Calculated properties

GaS2Sb3Se2Te2 (Cm, No. 8) by r2SCAN+D3(BJ) (remark: without LO-TO splitting) → highest zone-center phonon 271 cm⁻¹
Al2STe2 (Imm2, No. 44) by WC (remark: without LO-TO splitting) → highest zone-center phonon 463 cm⁻¹
AgCuHgS4Sn (I-4, No. 82), +1.5% biaxial strain in the (001) plane by r2SCAN (remark: without LO-TO splitting) → highest zone-center phonon 328 cm⁻¹
FeSi-type AlPt by optPBE-vdW (remark: without LO-TO splitting) → highest zone-center phonon 318 cm⁻¹
CoHfNiZr (Amm2, No. 38), -1% biaxial strain in the (001) plane by PBEsol (remark: without LO-TO splitting) → highest zone-center phonon 229 cm⁻¹
HfPtS4 (P-3m1) by rVV10 (remark: without LO-TO splitting) → highest zone-center phonon 323 cm⁻¹
CeCoGe3 (I4mm, No. 107) by r2SCAN (remark: without LO-TO splitting) → highest zone-center phonon 299 cm⁻¹
Al3Os4Si (P4/mmm, No. 123), on the lattice of Fe4Al3Si by HSE06 (remark: doubtful: a control may not isolate what it is meant to, or may not be quite as described; without LO-TO splitting) → highest zone-center phonon 488 cm⁻¹
Ba3In2O6 (I4/mmm), +2% uniaxial strain along [110] by r2SCAN (remark: without LO-TO splitting) → highest zone-center phonon 572 cm⁻¹
TaS (tantalum monosulfide) (I41md, No. 109) by PET-MAD-S 1.6 (machine-learned potential) (remark: without LO-TO splitting) → highest zone-center phonon 373 cm⁻¹
FeSi-type rhenium monosilicide by MACE-MPA-0 (machine-learned potential) (remark: without LO-TO splitting) → highest zone-center phonon 441 cm⁻¹
wakefieldite (yttrium orthovanadate), -1.5% biaxial strain in the (001) plane by PBEsol (remark: without LO-TO splitting) → highest zone-center phonon 920 cm⁻¹; vs expt.: unstrained YVO4 (I41/amd): highest zone-centre phonon = 890 cm⁻¹ (spontaneous Raman)
YHfIr2Al (I-4m2) by HSE06 (remark: without LO-TO splitting) → highest zone-center phonon 334 cm⁻¹
Ba4PPt (P2/m, No. 10), -0.5% biaxial strain in the (010) plane by r2SCAN (remark: without LO-TO splitting) → highest zone-center phonon 209 cm⁻¹
tetragonal silver cadmium iodide (I-42m, No. 121), -1.2% biaxial strain in the (100) plane by HISS (remark: without LO-TO splitting) → highest zone-center phonon 146 cm⁻¹
Te4W3 (P63/m, No. 176), +3% uniaxial strain along [1-100], other dimensions held by PBEsol (remark: without LO-TO splitting) → highest zone-center phonon 205 cm⁻¹